First-principles data

Ti12Zn11CoN4 (R-3m)
functional: PBEsol+DMFT
largest lasting moment of a d shell in the paramagnet: 0.249 μB
largest instantaneous moment of a d shell: 1.639 μB

Sc₅P₄O (I4)
functional: PBEsol+SOC
density of states within about 0.4 eV of the Fermi level: 0.224 states/eV per atom

FePtPdCu (I-4m2)
functional: DFT (PBEsol)
density of states within about 0.4 eV of the Fermi level: 0.561 states/eV per atom
spin polarisation near the Fermi level: -41.73 %
largest spin moment on one atom: 3.187 μB

TaSn₂Se₆ (C2/m), ultrathin sheet, 2-layer slab
functional: HSE06+D3(BJ)
computed band gap: 0.00 eV

β-B₃Si, Se_Si center (site 1 of 2), 1 of 16 replaced
functional: HISS
remark: doubtful: the cell isn't fully relaxed
computed widest gap near the Fermi level: 1.953 eV
computed gap between filled and empty levels: 1.953 eV
measured: undoped B3Si (Imma): band gap = 2.0 eV (diffuse reflectance)

MgSiPAs (Cc)
functional: mTASK
hole mass (harmonic mean over directions): 0.380 m_e

Si5C (Cmc21), Ge substituting for C, 1 in 6
functional: r2SCAN meta-GGA
density of states within about 0.4 eV of the Fermi level: 0.046 states/eV per atom

Sr₂ZnGeN (P1̄), neutral V_Zn center, 30-atom supercell
functional: r2SCAN+SOC
density of states within about 0.4 eV of the Fermi level: 0.178 states/eV per atom

Ba₄PdAu (C2/c)
functional: DFT (PBEsol)
density of states within about 0.4 eV of the Fermi level: 0.804 states/eV per atom
shear modulus (Hill average): 7.87 GPa
Young's modulus (Hill average): 19.97 GPa
Poisson's ratio (Hill average): 0.269
longitudinal speed of sound in a polycrystal: 2.154 km/s
transverse speed of sound in a polycrystal: 1.212 km/s

Ti₂ZnGe₃(110) surface (Amm2), 7.7 Å thick film
functional: r2SCAN meta-GGA
density of states within about 0.2 eV of the Fermi level: 0.491 states/eV per atom

CuAl2-type FeSn₂, Ti_Fe center, 1 of 8 replaced
functional: r2SCAN+rVV10
remark: not the ground state
substitution energy: -0.91 eV

La2PdPtGe2N2 (P-4m2)
functional: PET-OMat-S (machine-learned potential)
volume: 17.8 Å³/atom

Ba₂CuP₂O₈ (C2/m)
functional: DFT (PBEsol)
remark: not the ground state
computed band gap: 0.43 eV

Li₅CuO₄ (C2/m), Cd_Cu center, 1 of 7 replaced
functional: BEEF-vdW
remark: doubtful: it includes the strain energy of another functional's geometry
substitution energy: 0.64 eV

Pt₃TiTeSe₇ (Cm), ultrathin sheet, 1 layer thick
functional: HSEsol
remark: doubtful
ionization energy: 5.88 eV

Cd₅SSe₄(100) surface (I4̄m2), 8.5 Å thick film
functional: r2SCAN+rVV10
electron affinity: 4.23 eV